DFT results

Q: What does MACE-MPA-0+D3(BJ) (machine-learned potential) give for laitakarite (Bi<sub>4</sub>Se<sub>3</sub>) (R-3m) (-3% uniaxial strain along [1-100])?
A: The volume is 29.9 Å³/atom.
Experiment gives unstrained Bi4Se3 (R-3m) a volume of 30.08 Å³/atom (diffraction).

Q: What does PBEsol give for InYAl intermetallic (P6<sub>3</sub>/mmc)?
A: The lowest optical phonon at the zone centre (negative if imaginary) is 53.91 cm⁻¹.

Q: What does r2SCAN+D4 give for beryllium mercury magnesium sulfide (BeHgMg<sub>2</sub>S<sub>4</sub>) (R3m)?
A: The calculated band gap is 1.74 eV.

Task: estimate the LDA result for ordered Mg<sub>0.75</sub>Zn<sub>0.25</sub>O (C2/m).
Answer: calculated smallest direct gap 3.750 eV

Q: What does PBEsol give for Al<sub>5</sub>N<sub>2</sub>P<sub>2</sub>Sb (R3m) (+0.75% uniaxial strain along [11-20])?
A: The energy relative to the unstrained cell is 0.353 meV/atom and the uniaxial stress, positive in tension is 0.907 GPa.

Task: estimate the HSE06 result for strontium palladium oxide (SrPd<sub>4</sub>O<sub>8</sub>) (R-3m).
Answer: calculated band gap 0.00 eV

Task: estimate the r²SCAN result for copper aluminum sulfide (Cu<sub>2</sub>AlS<sub>3</sub>) (Cm).
Answer: density of states within about 0.4 eV of the Fermi level 0.532 states/eV per atom

Q: What does r²SCAN give for LiHSe (Cc) (+1.6% uniaxial strain along [001])?
A: The energy relative to the unstrained cell is 0.375 meV/atom and the uniaxial stress, positive in tension is 0.414 GPa.

Task: estimate the PBEsol result for ReAlSn intermetallic (I4mm) (remark: doubtful: the gap is so narrow that the bands may be inverted).
Answer: hole mass (harmonic mean over directions) 0.626 m_e

Task: estimate the LDA result for Hf<sub>3</sub>RuCN<sub>3</sub> (Pm-3m).
Answer: density of states within about 0.2 eV of the Fermi level 0.433 states/eV per atom

Task: estimate the r²SCAN result for zinc mercury telluride (ZnHg<sub>2</sub>Te<sub>3</sub>) (I2<sub>1</sub>2<sub>1</sub>2<sub>1</sub>).
Answer: energy of formation -0.21 eV/atom

Q: What does r²SCAN give for gallium aluminum nitride (GaAl<sub>2</sub>N<sub>3</sub>) (P4/nmm) (+1.2% biaxial strain in the (110) plane) (remark: without LO-TO splitting)?
A: The top optical phonon is 807 cm-1.

Task: estimate the PBEsol result for Ga<sub>7</sub>As<sub>6</sub>Sb (I-4m2) (remark: without LO-TO splitting).
Answer: top optical phonon 272 cm-1

Task: estimate the LDA result for barium scandium copper germanide (BaScCu<sub>2</sub>Ge<sub>2</sub>) (P-3m1).
Answer: energy of formation -0.60 eV/atom

Task: estimate the BEEF-vdW result for TiAl (Cm).
Answer: energy of formation -0.31 eV/atom
When TiAl (P4/mmm) is measured, the formation enthalpy is -75 kJ/mol (298 K).

Q: What does HSE06 give for Zr2AgAl (P4/mmm) (remark: without LO-TO splitting)?
A: The top optical phonon is 299 cm-1.

Q: What does LDA give for nickel silicide (NiSi) (P4/nmm)?
A: The lowest optical phonon at the zone centre (negative if imaginary) is 189.9 cm⁻¹.

Task: estimate the rev-vdW-DF2 result for lutetium aluminum silicide (LuAl<sub>2</sub>Si<sub>2</sub>) (P-3m1).
Answer: calculated band gap 0.00 eV

Task: estimate the HSE06 result for MgBePb<sub>2</sub>P<sub>2</sub>As<sub>2</sub> (P1) (remark: doubtful).
Answer: mean electron mass 0.19 m_e

Q: What does PBEsol give for MgInGaTe2S2 (P1)?
A: The calculated band gap is 1.32 eV.

Task: estimate the r2SCAN+SOC result for barium beryllium arsenide (Ba<sub>2</sub>BeAs<sub>2</sub>) (Cmc2<sub>1</sub>).
Answer: density of states within about 0.4 eV of the Fermi level 0.109 states/eV per atom

Task: estimate the HSE06 result for Ni7Zn (Fm-3m).
Answer: density of states within about 0.2 eV of the Fermi level 0.256 states/eV per atom, spin polarisation near the Fermi level 5.21 % and largest spin moment on one atom 1.089 μB

Task: estimate the SCAN0 result for ordered Zn<sub>0.6</sub>Hg<sub>0.4</sub>Te (R3m).
Answer: calculated smallest direct gap 1.586 eV

Q: What does r²SCAN give for LiCd2AlSe4 (I-4)?
A: The lowest optical phonon at the zone centre (negative if imaginary) is 52.38 cm⁻¹, the mean electronic relative permittivity is 5.421, the long-wavelength refractive index (mean over directions) is 2.328 and the birefringence (extraordinary less ordinary index) is -0.035.